First-principles data

- TiVMo6 (P4/mmm): DFT-r2SCAN ab-plane electron-phonon resistivity at 300 K 6.090 μΩ cm, phonon-limited electrical resistivity ρc at 300 K 5.963 μΩ cm, λ 0.286, electron mean free path (EMFP) at 300 K 13.66 nm
- SrMgZn4 (P6/mmm): DFT-r2SCAN ab-plane electron-phonon resistivity at 300 K 7.005 μΩ cm, phonon-limited electrical resistivity ρc at 300 K 97.10 μΩ cm, λ 0.328, electron mean free path (EMFP) at 300 K 13.75 nm
- BaNiGa₂ intermetallic (R3̄m): DFT-PBEsol ab-plane electron-phonon resistivity at 300 K 26.98 μΩ cm, phonon-limited electrical resistivity ρc at 300 K 92.16 μΩ cm, λ 0.738, electron mean free path (EMFP) at 300 K 3.979 nm
- vanadium aluminum carbide MAX phase: DFT-PBEsol ab-plane electron-phonon resistivity at 300 K 12.22 μΩ cm, phonon-limited electrical resistivity ρc at 300 K 47.63 μΩ cm, λ 0.258, electron mean free path (EMFP) at 300 K 8.126 nm [expt.: resistivity = 25 μΩ cm (211 MAX phase, 300 K), resistivity = 25 μΩ cm (300 K)]
- HfV₂ intermetallic (I4/mmm): DFT-PBEsol ab-plane electron-phonon resistivity at 300 K 38.21 μΩ cm, phonon-limited electrical resistivity ρc at 300 K 56.92 μΩ cm, λ 0.895, electron mean free path (EMFP) at 300 K 2.151 nm [expt.: HfV2 (Fd-3m): resistivity = 70 μΩ cm (polycrystal, 293 K, four-probe); HfV2 (Laves phase, Fd-3m): electron–phonon coupling constant = 1]
- RhAg intermetallic (P3̄m1), on the lattice of RhPd: DFT-r2SCAN ab-plane electron-phonon resistivity at 300 K 8.169 μΩ cm, phonon-limited electrical resistivity ρc at 300 K 9.863 μΩ cm, λ 0.234, electron mean free path (EMFP) at 300 K 10.45 nm
- SrYZn intermetallic (P4/nmm): DFT-PBEsol (remark: doubtful) ab-plane electron-phonon resistivity at 300 K 121.6 μΩ cm, phonon-limited electrical resistivity ρc at 300 K 469.0 μΩ cm, λ 0.862, electron mean free path (EMFP) at 300 K 2.144 nm
- Sc2O (P63mc), on the lattice of Sc2N: DFT-PBEsol ab-plane electron-phonon resistivity at 300 K 112.1 μΩ cm, phonon-limited electrical resistivity ρc at 300 K 121.1 μΩ cm, λ 0.721, electron mean free path (EMFP) at 300 K 1.668 nm